Simulation summary

* Ba1 Br1 Lu1 O6 (No. 149), keeping the BaLuO6I lattice: r2SCAN computed band-gap energy 1.4 eV
* In2 N4 Sc1 Y1 (No. 166), +0.8% axial strain in the [0001] direction: r2SCAN computed band-gap energy 2.3 eV
* Al2 La2 S3 Se1 (No. 6): HSE06 computed band-gap energy 1.3 eV
* B4 Rh2 Ta1 (No. 71), +0.75% axial strain in the [001] direction: HSE06 computed band-gap energy 0.0 eV
* La1 Lu1 S2 (No. 123): HSE06 computed band-gap energy 0.0 eV
* Cu1 Sc1 Si1 (No. 189): LDA computed band-gap energy 0.0 eV
* Al2 As2 In1 P1 (No. 44): HSE06 computed band-gap energy 2.2 eV
* Ag1 In1 Se2 (No. 166), +0.75% axial strain in the [1-100] direction: HSE06 (remark: doubtful) computed band-gap energy 0.6 eV; vs lab value: unstrained Ag1 In1 Se2 (I-42d): band gap 1.18 eV
* Ag2 Ba2 S4 Sc2 Se1 Te1 (No. 38): evGW@r²SCAN computed band-gap energy 2.3 eV
* F6 Li2 Ti1 (No. 162), +1.12% [0001]/[1-100] shear strain: DD-r²SCANH computed band-gap energy 9.9 eV
* Sn1 Sr2 Te3 (No. 71): HSE06 computed band-gap energy 1.5 eV
* SrPtWO6 (P312): PBEsol computed band-gap energy 1.9 eV
* Ga1 Li1 S1 Te1 (No. 9): HSE06 computed band-gap energy 3.0 eV
* F3 Li3 Mo1 O3 (No. 146), biaxial ε∥ = -1%, (0001) plane: mTASK computed band-gap energy 5.3 eV
* Ga2 Ru3 Ta1 (No. 123): HISS computed band-gap energy 0.0 eV
* fluorite-type PtGa2 (Fm-3m), +2% uniaxial strain along [001], other dimensions held: HSE06 computed band-gap energy 0.0 eV; vs lab value: unstrained PtGa2 (CaF2 type, Fm-3m): band gap 0 eV (a metal, no gap)
* BaAl2O4 (P6322): DD-PBE0 computed band-gap energy 7.3 eV; vs lab value: BaAl2O4 (P63): optical gap 6.5 eV (roughly, at 10 K, by ultraviolet excitation spectroscopy, on a powder)
* In2 O4 Sr1 (No. 62), biaxial ε∥ = +0.8%, (001) plane: PBE0 computed band-gap energy 4.1 eV; vs lab value: unstrained In2 O4 Sr1 (tunnel structure, Pnma): band gap 3.6 eV
* C1 Fe2 Si2 Y2 (No. 12): HSE06 computed band-gap energy 0.0 eV; vs lab value: band gap 0 eV (a metal, no gap)
* Bi1 In1 O3 (No. 26), keeping the BiGaO3 lattice: LAK computed band-gap energy 3.0 eV
* Cd3 Hg1 Mn2 Te6 (No. 156), keeping the Cd3HgZn2Te6 lattice: CAM-B3LYP computed band-gap energy 3.5 eV
* ordered NbTe1.25S0.75 (No. 8): rSCAN computed band-gap energy 0.0 eV
* Cs4 Pb1 Sb4 Sn3 (No. 156), biaxial ε∥ = -0.8%, (10-10) plane: evGW@r²SCAN computed band-gap energy 0.3 eV
* C1 N2 Si1 (No. 31), biaxial ε∥ = +3%, (001) plane: DD-r²SCANH computed band-gap energy 3.5 eV
* Ag1 Cs2 I6 La1 (No. 164): DSH computed band-gap energy 4.7 eV
* Fe3 Li1 Na2 O6 (No. 12): PBEsol+DMFT computed band-gap energy 4.3 eV
* Cu3 Ga1 O6 Y2 (No. 12): DD-r²SCANH computed band-gap energy 3.8 eV
* MgGeO3 (C2/m): optB86b-vdW computed band-gap energy 3.0 eV; vs lab value: MgGeO3 (Pbca): optical gap 5.68 eV (polycrystal, 295 K, diffuse reflectance)
* Ag4IClBr2 (I-4): HSE06 computed band-gap energy 2.5 eV
* B2PAs (P-4m2): HSE06 computed band-gap energy 1.8 eV
* K2 O2 Zn1 (No. 72): GW (G0W0@r²SCAN) computed band-gap energy 4.1 eV
* Mg2ZnCdO4 (I-4): HSE06 computed band-gap energy 3.1 eV